First-principles data

- RaSe7Tl4 in No. 7: r2SCAN+rVV10 B0 24 GPa
- Bi2F4S in No. 160, (0001) surface plane: r2SCAN+rVV10 (remark: may be polar) surface energy 1.22 J m-2
- HfO3V in No. 62: r2SCAN+U mean free path at which the normalized cumulative κph reaches 0.5 at 300 K in r²SCAN+U BTE calculations 37.2 nm, four-phonon contribution to the total scattering rate of heat-carrying phonons at 300 K (BTE, r2SCAN+U) 4.0 %
- SrAl2O4 in C2: r2SCAN Fröhlich coupling constant for electrons 3.21, large-polaron binding energy Ep (electrons) 157.6 meV, mp* (large electron polaron) 0.870 m₀, average energy of the polar LO modes 47 meV, high-frequency dielectric constant ε∞ used in the polaron model 2.75, zero-frequency permittivity ε(0) used in polaron modelling 10.6
- Tb3Cu3Sb4 in I-43d: r2SCAN (remark: without LO-TO splitting) ω_max(Γ) 205 cm^-1
- As2BiCs4RbSi in No. 11: r2SCAN total magnetic moment per atom 0.00 μB/atom
- zirconium sesquioxide in No. 26: PBEsol volume 11.1 Å³ per atom
- orthorhombic GeS in Pnma: HSE06 assured hole density-of-states effective mass (HSE06) 1.17 m₀, mh* in the lightest in-plane direction (HSE06) 1.38 m₀, HSE06 hole m* along the heaviest in-plane direction divided by that along the lightest in-plane direction 1.3
- HgSnSr2 in No. 225, temperature: 600, bands: hse06, carriers: electrons, doping: 19: perturbation theory (r2SCAN) ε∞ used in AMSET 47.2
- InLaPbTe3 in No. 44: r2SCAN+rVV10 B0 37 GPa
- chalcopyrite silver gallium sulfide: r2SCANh volume 21.5 Å³ per atom [experimental value: volume 21.30 Å³/atom (diffraction)]
- CF20In5N2O4Ta5 in No. 8: HSE06, of the electrons alone, at long wavelengths birefringence Δn 0.206, index of refraction (n) 1.625
- O5Tm2Zr in No. 63: r2SCAN0 (remark: 4f levels left out) computed minimum vertical gap between the valence and conduction bands 7.04 eV
- CaMgCoH6 in P4/nmm: r2SCAN ρ 2.90 g/cc, formation energy with respect to competing phases 35 meV atom⁻¹, cohesive energy 2.90 eV per atom, N(EF) 0.13 per eV per atom
- CuTe2Tl in No. 115, temperature: 300: Boltzmann equation in PET-MAD, on a structure that the potential relaxed and DFT didn't direction-averaged lattice thermal conductivity at 300 K from the phonon BTE with a machine-learning interatomic potential 5.21 W m-1 K-1, maximum directional lattice thermal conductivity κ_lat at T = 300 K (BTE with MLIP force constants) 5.77 W m-1 K-1, smallest eigenvalue of κ_lat (ML potential, phonon BTE, T = 300 K) 4.10 W m-1 K-1, anisotropy factor κ_lat(max)/κ_lat(min) at T = 300 K from the BTE with MLIP force constants 1.41, isotopically pure mean κL at 300 K (MLIP, BTE) 5.26 W m-1 K-1, mean relative phonon linewidth at 300 K (BTE, machine-learning potential) 1.72 %
- Cd3Mg2Se5 in No. 119, (101) surface plane: r2SCAN+rVV10 surface energy 0.61 J m-2